Task: estimate the PBE result for Al$_{2}$PBi in #166 ((0001)-plane biaxial strain: -1.2%) (remark: doubtful: it includes the strain energy of another functional's geometry).
Answer: E$_{strain}$ 5.139 meV atom⁻¹

Q: What does PET-OMat-S (machine-learned potential) give for Os$_{4}$AlGaO$_{8}$ in #216?
A: The lowest zone-center optical phonon frequency (negative if imaginary) is 105.2 cm^-1.

Task: estimate the PBE+D3(BJ) result for W$_{4}$S$_{7}$Se in #156 ((0001)-plane biaxial strain: +0.5%).
Answer: hole effective mass m$_{h}$* harmonically averaged over directions 0.775 m₀, E$_{strain}$ 0.752 meV atom⁻¹ and average in-plane stress (tensile positive) 1.464 GPa

Q: What does r2SCAN give for LiPtNiF$_{6}$ in #102?
A: The max. atomic spin moment m$_{s}$ is 1.750 Bohr magnetons.

Q: What does PBEsol give for Ag$_{6}$Al$_{5}$InO$_{12}$ in #162?
A: The computed bandgap is 1.35 eV.

Q: What does PBE give for NiAl6 in I4/mmm?
A: The formation energy from the elements is -0.18 eV per atom.

Q: What does PBE+U give for La$_{2}$Ag$_{2}$V$_{3}$O$_{10}$ in #139?
A: The average volume per atom is 12.5 A^3/atom.

Task: estimate the MACE-MPA-0 (machine-learned potential) result for YNbO$_{4}$ in #4.
Answer: polycrystalline shear modulus in the Voigt-Reuss-Hill approximation 63.29 GPa and Young's modulus (Voigt–Reuss–Hill average) 163.2 GPa

Task: estimate the PBEsol result for YBaCuFeO$_{5}$ in #99 ((001)-plane biaxial strain: -2.4%).
Answer: average volume per atom 12.3 A^3/atom

Q: What does LDA give for HfSiO4 in I-4m2 (+1.5% biaxial strain in the (001) plane, other dimensions held)?
A: The static relative permittivity is 22.6.
Experiment gives unstrained HfSiO4 (amorphous) a static permittivity of 15.

Q: What does WC give for HfGeO4 in Cmmm?
A: The computed bandgap is 1.43 eV.

Task: estimate the PBE result for Au$_{4}$PF in #215.
Answer: electron band mass 0.19 m₀

Q: What does GFN1-xTB (tight binding) give for GeSi3 in P21/m (remark: without LO-TO splitting)?
A: The ω$_{max}$(Γ) is 444 cm^-1.
When Si0.75Ge0.25 (diamond-type random alloy, Fd-3m) is measured, the highest zone-centre phonon is 502 cm⁻¹ (film, 300 K, Raman scattering).

Q: What does PET-OMat-S (machine-learned potential) give for Co$_{5}$Ni$_{2}$SiGe$_{3}$ in #187?
A: The bulk elastic modulus is 170 GPa.

Task: estimate the r2SCAN result for LaPb$_{2}$TaO$_{6}$ in #12.
Answer: electron band mass 0.38 m₀

Task: estimate the PBE result for Hf$_{3}$NbO$_{8}$ in #115 ((001)-plane biaxial strain: -1%) (remark: doubtful: the average over energy may be far from the value at the Fermi level itself, and can even change the other way).
Answer: density of states N(E) averaged over approximately E$_{F}$ ± 0.4 eV 0.264 states/eV per atom

Q: What does LDA give for InGa$_{3}$Te$_{4}$ in #156?
A: The computed bandgap is 0.00 eV.

Q: What does PBE give for HfZrNbN$_{3}$ in #164 (+3% biaxial strain in (0001), no Poisson relaxation)?
A: The density of states N(E) averaged over approximately E$_{F}$ ± 0.4 eV is 0.369 states/eV per atom.

Q: What does PET-OMAD-S+D3(BJ) (machine-learned potential) give for Al$_{4}$Te$_{2}$SeS in #156?
A: The average volume per atom is 25.3 A^3/atom.

Q: What does PBEsol give for Sn$_{4}$SiGe$_{3}$ in #8 ((001)-plane biaxial strain: +3%)?
A: The average volume per atom is 29.1 A^3/atom.

Q: What does PBE give for MgNbC$_{2}$ in #123?
A: The density of states N(E) averaged over approximately E$_{F}$ ± 0.2 eV is 0.486 states/eV per atom and the avg. Fermi velocity v$_{F}$ is 4.634 10⁵ m/s.

Q: What does PBEsol give for ZnGaAlO$_{4}$ in #74 ((001)-plane biaxial strain: +1%)?
A: The E$_{strain}$ is 1.416 meV atom⁻¹ and the average in-plane stress (tensile positive) is 2.459 GPa.

Q: What does PET-OMat-S (machine-learned potential) give for Fe$_{2}$Ni$_{4}$GeSi in #123 ((001)-plane biaxial strain: +1%)?
A: The E$_{strain}$ is 0.802 meV atom⁻¹ and the average in-plane stress (tensile positive) is 1.117 GPa.

Task: estimate the r2SCAN result for ThCu$_{2}$Pb$_{2}$ in #129 (constrained to the ThCu$_{2}$Sn$_{2}$ lattice).
Answer: mean nearest-neighbor separation 2.708 Å and average Pb-site bond length (first coordination sphere) 2.607 Å